## In<sub>3</sub>BAsSb<sub>3</sub> (space group Pm)
r2SCAN results
mean distance between the boron site and the 4 closest atoms: 2.402 Å

## NaBrF<sub>2</sub> (space group P6<sub>3</sub>/mmc)
BEEF-vdW results
remark: without LO-TO splitting
ω<sub>max</sub>(Γ): 483 cm^-1

## MoAu<sub>2</sub>Cu (space group P4mm)
SevenNet-l3i5 (machine-learned potential) results
G<sub>VRH</sub>: 26.91 GPa
E<sub>VRH</sub>: 76.26 GPa
elastic constant C<sub>11</sub>: 240.6 GPa
elastic constant C<sub>12</sub>: 117.7 GPa
elastic constant C<sub>13</sub>: 130.8 GPa
elastic constant C<sub>33</sub>: 163.0 GPa

## In<sub>2</sub>Ga<sub>2</sub>AsSb<sub>3</sub> (space group Pmm2), biaxially strained by +1% in the (100) plane
PBEsol results
strain energy: 1.549 meV/atom
average in-plane stress (tensile positive): 0.878 GPa

## BaCa<sub>2</sub>Se<sub>2</sub>S (space group Imm2)
SOGGA results
mean atomic volume: 27.5 Å³/atom

## Zn<sub>2</sub>SnSiP<sub>4</sub> (space group I-4)
PBEsol results
mean atomic volume: 20.4 Å³/atom

## InGaSeTe (space group P3m1), biaxially strained by -0.5% in the (0001) plane
MACE-MPA-0+D3(BJ) (machine-learned potential) results
remark: without LO-TO splitting
ω<sub>max</sub>(Γ): 245 cm^-1

## Hf<sub>2</sub>ZrSSe<sub>5</sub> (space group Cm)
MACE-MPA-0+D3(BJ) (machine-learned potential) results
mean atomic volume: 23.6 Å³/atom

## ordered Cd<sub>0.25</sub>Hg<sub>0.75</sub>Te (space group I-42m)
r2SCAN results
cell length a: 6.569 Å
c-axis length: 13.14 Å
mass per unit volume: 7.172 g cm⁻³
⟨d<sub>NN</sub>⟩: 2.842 Å
d<sub>min</sub>(Cd–first shell): 2.840 Å
maximum distance from Cd to its first-shell neighbors: 2.840 Å

## BaWO<sub>4</sub> (barium tungstate) (space group I4<sub>1</sub>/amd)
PBEsol results
lowest zone-center optical phonon frequency (negative if imaginary): 56.58 cm^-1
average high-frequency dielectric constant: 3.096
long-wavelength refractive index n<sub>∞</sub> averaged over polarisation directions: 1.760
Δn (n<sub>e</sub> − n<sub>o</sub>): 0.116
lab value: BaWO4 (I41/a): refractive index = 1.84

## CsKTe (space group P42/mmc)
PBEsol results
remark: without LO-TO splitting
ω<sub>max</sub>(Γ): 107 cm^-1

## CdSnO3 (space group P21/m), -1.5% uniaxial strain along [010]
r2SCAN results
cell length a: 5.854 Å
cell parameter along the b axis: 3.204 Å
c-axis length: 8.373 Å
mass per unit volume: 6.232 g cm⁻³
⟨d<sub>NN</sub>⟩: 2.057 Å
d<sub>min</sub>(O–first shell): 2.006 Å
lab value: unstrained CdSnO3 (perovskite type, Pnma): density = 7.615 g/cm³ (X-ray cell volume)

## HfIr3 (space group Pm-3m)
LDA results
density of states within about 0.2 eV of the Fermi energy: 0.716 states/eV per atom
average Fermi velocity: 4.968 10⁵ m/s

## Mg<sub>2</sub>CdZn<sub>2</sub>O<sub>5</sub> (space group I-4m2)
PBEsol results
remark: doubtful
average high-frequency dielectric constant: 4.428
long-wavelength refractive index n<sub>∞</sub> averaged over polarisation directions: 2.104

## Bi<sub>3</sub>SbSe<sub>2</sub>Te<sub>4</sub> (space group Pm)
HSE06+D3(BJ) results
formation energy from the elements: -0.30 eV per atom

## GaSbTeO<sub>6</sub> (space group P312)
MACE-MPA-0 (machine-learned potential) results
lowest zone-center optical phonon frequency (negative if imaginary): 41.91 cm^-1